Computed values

| Formula | Symmetry | System | measured | Functional | Remark | Highest-frequency Γ mode without LO–TO splitting [cm-1] |
|---|---|---|---|---|---|---|
| LiC | Immm | -1.2% biaxial strain in the (001) plane | unstrained LiC (Immm): highest zone-centre phonon = 1872 cm⁻¹ (powder, Raman at room temperature) | DFT-PBEsol | without LO-TO splitting | 1896 |
| ThTi2O6 | C2/c | - | ThTi2O6 (brannerite (monoclinic), C2/m): highest zone-centre phonon = 765 cm⁻¹ (ceramic, Raman spectroscopy) | DFT-r2SCAN | without LO-TO splitting | 733 |
| V2Nb4C3 | P-3m1 | - | - | PET-OMat-S (machine-learned potential) | without LO-TO splitting | 634 |
| HfZr3N4 | Pm-3m | - | - | MACE-MPA-0 (machine-learned potential) | without LO-TO splitting | 452 |
| AuCrTe2 | P-3m1 | - | - | PET-OMat-S (machine-learned potential) | without LO-TO splitting | 173 |
| Hg4SeTe3 | R3m | - | - | Stillinger-Weber (force field) | without LO-TO splitting | 202 |
| LiBiHf2O6 | P4/mmm | - | - | MACE-MPA-0 (machine-learned potential) | without LO-TO splitting | 792 |
| Si5Ge3 | P-43m | - | - | PET-OMAD-S (machine-learned potential) | without LO-TO splitting | 461 |
| delafossite AgCoO2 | R-3m | - | - | SevenNet-0 (machine-learned potential) | without LO-TO splitting | 471 |
| GeTi3O8 | P312 | -3% uniaxial strain along [0001] | - | DFT-PBEsol | without LO-TO splitting | 1038 |
| SnGe7Si4 | Cm | - | - | GFN1-xTB (tight binding) | without LO-TO splitting | 420 |
| InNaS | P4/mmm | - | - | SevenNet-0 (machine-learned potential) | without LO-TO splitting | 171 |